We ran r²SCAN+U on La2CuCoO6 (R-3) and found that its largest local moment is 2.79 Bohr magnetons and its saturation magnetic polarisation Js is 0.20 T.
We ran r2SCAN meta-GGA on Mn3FeSiAs (Pmm2) and found that its largest local moment is 3.69 Bohr magnetons, its saturation magnetic polarisation Js is 0.73 T, its Fermi-level spin polarization magnitude is 28 % and its E(lowest non-FM order) − E(FM) is -45 meV per magnetic atom.
When MnPdN (P4/mmm) is calculated with r2SCAN meta-GGA, the largest local moment is 3.10 Bohr magnetons, the saturation magnetic polarisation Js is 0.00 T, the Fermi-level spin polarization magnitude is 0.0 % and the E(lowest non-FM order) − E(FM) is -93 meV per magnetic atom.
When Nb2F9 (C2) is calculated with r2SCAN meta-GGA, the largest local moment is 0.41 Bohr magnetons, the saturation magnetic polarisation Js is 0.00 T and the E(lowest non-FM order) − E(FM) is -3 meV per magnetic atom.
As measured, Co2CrGa (Fm-3m) has a saturation moment per atom of 0.752 μB (L2_1 Heusler). When Co2CrGa (Fm-3m) is calculated with GGA-PBE, the largest local moment is 1.51 Bohr magnetons, the saturation magnetic polarisation Js is 0.75 T, the Fermi-level spin polarization magnitude is 92 % and the E(lowest non-FM order) − E(FM) is 64 meV per magnetic atom.
When Fe3RuSi4 (P4/mmm) is calculated with r2SCAN meta-GGA (remark: the magnetic order is undecided), the largest local moment is 0.36 Bohr magnetons, the saturation magnetic polarisation Js is 0.00 T, the Fermi-level spin polarization magnitude is 0.0 % and the E(lowest non-FM order) − E(FM) is -1 meV per magnetic atom.
We ran r²SCAN+U on CaFe11O16 (Cm) and found that its largest local moment is 4.00 Bohr magnetons, its saturation magnetic polarisation Js is 0.00 T and its E(lowest non-FM order) − E(FM) is -65 meV per magnetic atom.
We ran r2SCAN meta-GGA on ScNbIn2 (P4/mmm) and found that its largest local moment is 0.51 Bohr magnetons, its saturation magnetic polarisation Js is 0.09 T, its Fermi-level spin polarization magnitude is 29 % and its E(lowest non-FM order) − E(FM) is 0.4 meV per magnetic atom.
When LiFeScS3 (C2/m) is calculated with r²SCAN+rVV10, the largest local moment is 3.48 Bohr magnetons, the saturation magnetic polarisation Js is 0.00 T and the E(lowest non-FM order) − E(FM) is -69 meV per magnetic atom.
When Na2PuF6 (P-3) is calculated with r2SCAN meta-GGA (remark: the magnetic order is undecided), the largest local moment is 3.52 Bohr magnetons, the saturation magnetic polarisation Js is 0.41 T and the E(lowest non-FM order) − E(FM) is 0.0 meV per magnetic atom.
When NiFe5O8 (P2/m) is calculated with r²SCAN+U, the largest local moment is 3.92 Bohr magnetons, the saturation magnetic polarisation Js is 0.15 T and the E(lowest non-FM order) − E(FM) is -162 meV per magnetic atom.
When FeO(OH)·H2O (Cm) is calculated with r²SCAN+U+rVV10, the largest local moment is 3.83 Bohr magnetons, the saturation magnetic polarisation Js is 0.00 T and the E(lowest non-FM order) − E(FM) is -173 meV per magnetic atom.
We ran r²SCAN+U on Lu2Cr2O7 (I41/a) and found that its largest local moment is 1.75 Bohr magnetons, its saturation magnetic polarisation Js is 0.39 T and its E(lowest non-FM order) − E(FM) is 26 meV per magnetic atom.
When Cs2Fe3As4 (Ibam) is calculated with r2SCAN meta-GGA, the largest local moment is 2.80 Bohr magnetons, the saturation magnetic polarisation Js is 0.00 T and the E(lowest non-FM order) − E(FM) is -270 meV per magnetic atom.
We ran r²SCAN+U on Fe3RhF12 (R-3c) and found that its largest local moment is 4.07 Bohr magnetons, its saturation magnetic polarisation Js is 0.00 T and its E(lowest non-FM order) − E(FM) is -83 meV per magnetic atom.
When NiPd (P4/nmm) is calculated with r2SCAN meta-GGA, the largest local moment is 0.96 Bohr magnetons, the saturation magnetic polarisation Js is 0.50 T, the Fermi-level spin polarization magnitude is 64 % and the E(lowest non-FM order) − E(FM) is 18 meV per magnetic atom.
We ran r²SCAN+rVV10 on FeBrF (P21/c) and found that its largest local moment is 3.38 Bohr magnetons, its saturation magnetic polarisation Js is 0.00 T and its E(lowest non-FM order) − E(FM) is -1 meV per magnetic atom.
When MnVO4 (I41md) is calculated with HSE06 hybrid DFT, the largest local moment is 2.64 Bohr magnetons, the saturation magnetic polarisation Js is 0.83 T and the E(lowest non-FM order) − E(FM) is 10 meV per magnetic atom.
Measurements on CuCr2S3Cl (spinel, Fd-3m) find a saturation moment per atom of 0.734 μB. When CuCr2S3Cl (R-3m) is calculated with r2SCAN meta-GGA, the largest local moment is 2.80 Bohr magnetons, the saturation magnetic polarisation Js is 0.56 T and the E(lowest non-FM order) − E(FM) is 6 meV per magnetic atom.
When Ni2CoO2(BO3) (P2/m) is calculated with r2SCAN meta-GGA, the largest local moment is 1.62 Bohr magnetons, the saturation magnetic polarisation Js is 0.00 T and the E(lowest non-FM order) − E(FM) is -9 meV per magnetic atom.
In experiments on CeCuSn (P63mc), the saturation moment per atom is 0.3333 μB (in a saturating field, 5 K, VSM magnetisation at 80 kOe). We ran r2SCAN meta-GGA on CeCuSn (P63mc) and found that its largest local moment is 1.03 Bohr magnetons, its saturation magnetic polarisation Js is 0.00 T, its Fermi-level spin polarization magnitude is 0.0 % and its E(lowest non-FM order) − E(FM) is -1 meV per magnetic atom.
We ran r2SCAN meta-GGA on Ni3Fe2Te2O12 (R3) and found that its largest local moment is 3.91 Bohr magnetons and its E(lowest non-FM order) − E(FM) is -64 meV per magnetic atom.
We ran r²SCAN+U on KFeGeO4 (Cc) and found that its largest local moment is 3.80 Bohr magnetons, its saturation magnetic polarisation Js is 0.00 T and its E(lowest non-FM order) − E(FM) is -7.8 meV per magnetic atom.
When Gd2Os3Ir (P63/mmc) is calculated with r2SCAN meta-GGA, the largest local moment is 7.10 Bohr magnetons, the saturation magnetic polarisation Js is 1.46 T, the Fermi-level spin polarization magnitude is 22 % and the E(lowest non-FM order) − E(FM) is 16 meV per magnetic atom.
We ran GGA-PBE on V6NiTe (Pm-3) and found that its largest local moment is 0.26 Bohr magnetons, its saturation magnetic polarisation Js is 0.19 T, its Fermi-level spin polarization magnitude is 24 % and its E(lowest non-FM order) − E(FM) is 1 meV per magnetic atom.
When MnFeBe4 (P-3m1) is calculated with r2SCAN meta-GGA, the largest local moment is 2.93 Bohr magnetons, the saturation magnetic polarisation Js is 0.00 T, the Fermi-level spin polarization magnitude is 0.0 % and the E(lowest non-FM order) − E(FM) is -115 meV per magnetic atom.
When CsMnCrI6 (Cmcm) is calculated with r2SCAN meta-GGA, the largest local moment is 4.42 Bohr magnetons, the saturation magnetic polarisation Js is 0.23 T, the Fermi-level spin polarization magnitude is 100 % and the E(lowest non-FM order) − E(FM) is 2 meV per magnetic atom.
When U4BeBN2 (R3m) is calculated with r2SCAN meta-GGA (remark: the magnetic order is undecided), the largest local moment is 1.95 Bohr magnetons, the saturation magnetic polarisation Js is 0.58 T, the Fermi-level spin polarization magnitude is 31 % and the E(lowest non-FM order) − E(FM) is 2 meV per magnetic atom.
In the lab, GdRh3B2 (P6/mmm) shows a saturation moment per atom of 1.283 μB. We ran GGA-PBE on GdRh3B2 (P6/mmm) and found that its largest local moment is 6.98 Bohr magnetons, its saturation magnetic polarisation Js is 1.02 T, its Fermi-level spin polarization magnitude is 5 % and its E(lowest non-FM order) − E(FM) is 3 meV per magnetic atom.
We ran r²SCAN+U+rVV10 on MoReCl7 (P21/c) and found that its largest local moment is 2.07 Bohr magnetons and its saturation magnetic polarisation Js is 0.00 T.
We ran r²SCAN+U on Mn2UO6 (P312) and found that its largest local moment is 4.28 Bohr magnetons, its saturation magnetic polarisation Js is 0.22 T and its E(lowest non-FM order) − E(FM) is -11 meV per magnetic atom.
We ran r2SCAN meta-GGA on MnAs8Te (Pc) and found that its largest local moment is 4.30 Bohr magnetons, its saturation magnetic polarisation Js is 0.00 T and its E(lowest non-FM order) − E(FM) is -55 meV per magnetic atom.